Computed values

Compound; Space group; System; Method; Magnetic moment per atom [μB per atom]; measured
MnFeNiGa; F-43m; at 2.5 GPa; SCAN; 1.02; MnFeNiGa (F-43m) at ambient pressure: saturation moment per atom = 0.8625 μB (5 K, SQUID magnetometry)
TiCoIrAl; Pmmm; on the lattice of TiCoNiAl; DFT (LDA); 0.01; -
rhombohedral Ca1 Cu1 F6; R-3; under biaxial strain of +1.6% in the (0001) plane; MS1; 0.12; -
monoclinic Cu1 Ni2 Zn1; C2/m; cell parameters taken from Ir2CuZn; LDA (VWN); 0.00; -
rhombohedral Mg2 Ti3; R-3m; under biaxial strain of -1.6% in the (0001) plane; r2SCAN-L; 0.40; -
tetragonal Fe5 Ga2 Ni1; I4/mmm; -; DFT-PBEsol; 1.46; -
monoclinic Au2 F8 Ni1; C2/m; -; BEEF-vdW; 0.18; -
orthorhombic Cr1 Pt4 V1; Pmmm; -; DFT-HSE06; 0.81; -